Benchmark for NiAs2O6 (P-31m)

Lattice constant c. Experiment gives 4.435 Å (neutron powder diffraction). Calculations give 4.387 Å with PBEsol and 4.482 Å with PBE.

Lattice constant a. In the lab it is 4.758 Å (neutron powder diffraction). Calculations give 4.801 Å with PBEsol and 4.851 Å with PBE.

Néel temperature. Measurements give 30 K. Calculations give 19 K with r²SCAN+U and 31 K with r²SCAN linear response, Monte Carlo.